Simulation summary

Crystal  Space group  System  Functional  Volume per atom [Å^3/atom]  experimental value
CuZnF3  Cmcm  at 16 GPa  PBE  10  -
CdSiNSb  P3m1  -  LAK  22  -
4H-SnS2  P63mc  -  PBE+D3(BJ)  23  -
anti-CdCl2-type cesium monoxide  -  +1% isotropic strain within the (0001) plane  AM05  36  unstrained Cs2O (R-3m): volume = 33.10 Å³/atom (diffraction)
NbAl₅  P6₃22  -1.6% strain applied along the [0001] axis  PET-MAD-S 1.6 (machine-learned potential)  16  -
Sr₂AlBiO₆  Fm3̄m  -  PET-OMat-S (machine-learned potential)  13  -
AlB3N4  P-6m2  -  LDA  10  -
CuSbTe₂ (copper antimony ditelluride)  R3m  -  optB88-vdW  33  -
ScBN2  Cm  -  MACE-MPA-0 (machine-learned potential)  10  -
ordered In₀.₇₅Ga₀.₂₅Se  P3m1  -  PET-OMAD-S+D3(BJ) (machine-learned potential)  26  -
Cs2NaCl3  P-3m1  -  RPBE+D3  39  -
TiBiAl₂O₆  R3  -  SevenNet-0 (machine-learned potential)  11  -
Co2PtSi6  Immm  -  LDA  13  -
WCoSi₄  P4/mmm  -  PBE  14  -
SnGeC14  P-4m2  at 8 GPa  PET-OMAD-S (machine-learned potential)  7  -
TaP₄  P4/mmm  -  PBE  17  -